Calculated properties

HSEsol predicts that RbFeCl3 (P63/mmc) (+2% biaxial strain in the (0001) plane, other dimensions held) has a maximum local spin moment of 3.640 Bohr magnetons. When unstrained RbFeCl3 (P63/mmc) is measured, the ordered moment is 2 μB (for Fe, 1.6 K, neutron powder diffraction).
PET-OMAD-S (machine-learned potential) predicts that Al2In3As2Sb3 (R3m) has a frequency of the lowest Γ-point optical mode (negative values denote imaginary frequencies) of 27.73 1/cm.